Computed values

Within PBE+D3(BJ), a sheet of Sb2Se3 (space group Pnma) (3 layers) is found to have a calculated direct gap E_g,dir of 0.848 eV. Experimentally, bulk Sb2Se3 (Pnma) has a smallest direct gap of 1.22 eV.
Within HSE06@PBE, a sheet of orthorhombic PbSn3O4 (space group Amm2, #38) (1 layer) is found to have a calculated direct gap E_g,dir of 3.592 eV.
The (100) surface plane of monoclinic YNbO4 (space group P21, #4) (15.6 Å film) was studied in PBE0@PBE, where its calculated direct gap E_g,dir equals 5.556 eV. Measurements on bulk YNbO4 (C2/c) find a band gap of 4.4 eV (transmittance).
The (11-20) surface plane of rhombohedral GaAl4As4Sb (space group R3m, #160) (6.2 Å film) was studied in optB88-vdW, where its calculated direct gap E_g,dir equals 0.302 eV.